Simulation summary

| Compound | Symmetry | Case | experiment | Functional | Remark | Highest-frequency Γ mode without LO–TO splitting [1/cm] |
|---|---|---|---|---|---|---|
| TaO₂ | No. 88 | sheared by +1.5% between the [110] and [001] axes | - | hybrid DFT (HSE06) | without LO-TO splitting | 837 |
| V₂CrMo | No. 123 | - | - | DFT-PBEsol | without LO-TO splitting | 330 |
| Mg₂Ni₈ZnAu | No. 115 | - | - | PET-OMat-S (machine-learned potential) | without LO-TO splitting | 374 |
| TaRuCo₂ | No. 139 | - | - | PET-OMat-S (machine-learned potential) | without LO-TO splitting | 235 |
| MgSnS₃ | No. 15 | - | - | MACE-MPA-0 (machine-learned potential) | without LO-TO splitting | 361 |
| sphalerite-type CdSe | - | - | zone-centre TO phonon = 169 cm⁻¹ (zincblende, 300 K) | DFT-PBEsol | without LO-TO splitting | 168 |
| Ir₅Pt | No. 65 | - | - | SevenNet-l3i5 (machine-learned potential) | without LO-TO splitting | 183 |
| SnGeSeTe | No. 160 | - | - | DFT-PBEsol | without LO-TO splitting | 165 |
| NbCoSi | No. 216 | - | - | DFT (r2SCAN) | without LO-TO splitting | 336 |
| In₅AlP₃Sb₃ | No. 156 | - | - | optPBE-vdW | without LO-TO splitting | 399 |
| CaCu4P2 | R-3m | - | - | PET-MAD-S 1.6 (machine-learned potential) | without LO-TO splitting | 280 |
| CdHg₂Zn₂Te₅ | No. 160 | - | - | DFT-PBEsol | without LO-TO splitting | 182 |
| TaTiSi | No. 129 | - | - | MACE-MPA-0 (machine-learned potential) | without LO-TO splitting | 352 |
| In₃Ga₄BN₈ | No. 156 | - | - | PET-OMAD-S (machine-learned potential) | without LO-TO splitting | 1100 |
| Mo₄RuPt₂Ni | No. 38 | - | - | MACE-MPA-0 (machine-learned potential) | without LO-TO splitting | 167 |
| Mo₅RhPt₂ | No. 156 | - | - | MACE-MPA-0 (machine-learned potential) | without LO-TO splitting | 194 |
| IrRu₇ | No. 225 | - | - | SevenNet-0 (machine-learned potential) | without LO-TO splitting | 165 |
| MgCu₃ | No. 59 | - | - | EAM (force field) | doubtful: it relaxed to a cell whose proportions differ from the given one's by over 8%; without LO-TO splitting | 320 |
| YOs₂Ge₂ | No. 139 | - | - | DFT-PBEsol | without LO-TO splitting | 275 |
| C₆H₁₂N₂S₄ | No. 2 | pressure: 4 GPa | - | rVV10 | without LO-TO splitting | 3140 |
| AgReO₄ | No. 110 | - | AgReO4 (I41/a): highest zone-centre phonon = 943 cm⁻¹ (powder, Raman) | DFT-PBEsol | without LO-TO splitting | 958 |
| wurtzite GeC | No. 186 | (0001) biaxial strain, ε = -2.25% | - | DFT-PBEsol | without LO-TO splitting | 774 |
| Mg₂SnCdS₄ | No. 12 | - | - | DFT-PBEsol | without LO-TO splitting | 278 |
| In₂MnZnF₆ | No. 225 | - | - | DFT-PBEsol | without LO-TO splitting | 460 |
| Mg3Zn5S6Se2 | P3m1 | - | - | PET-MAD-S 1.6 (machine-learned potential) | without LO-TO splitting | 407 |
| Nb₂RuCo₃ | No. 166 | - | - | MACE-MPA-0 (machine-learned potential) | without LO-TO splitting | 309 |
| HfIrFeB₂ | No. 119 | - | - | hybrid DFT (HSE06) | without LO-TO splitting | 627 |
| Ga₂AlAs₃ | No. 119 | (001) in-plane biaxial strain of +2.4%, no out-of-plane cell relaxation | - | PET-OMat-S (machine-learned potential) | without LO-TO splitting | 344 |
| CoFe2Zn | P4mm | - | - | MACE-MPA-0 (machine-learned potential) | without LO-TO splitting | 226 |
| Zr₂VMnGe₂ | No. 115 | - | - | DFT (r2SCAN) | doubtful; without LO-TO splitting | 293 |
| CdBr₂ | - | sheet, uniaxial strain of +1% in the sheet plane, transverse to the shortest primitive vector | - | DFT (r2SCAN) | without LO-TO splitting | 179 |
| SnZrS₂Se₂ | - | sheet, keeping the SnGeS₂Se₂ lattice | - | DFT-PBEsol | without LO-TO splitting | 340 |